How well do first-principles methods describe Nb2Se (C2/m)?

Volume: calculated: GFN1-xTB (tight binding) 18.34 Å³/atom; r²SCAN+rVV10 18.56 Å³/atom; MACE-MPA-0 (machine-learned potential) 18.78 Å³/atom; r²SCAN 18.77 Å³/atom; PBEsol 18.16 Å³/atom | expt.: 18.51 Å³/atom (diffraction)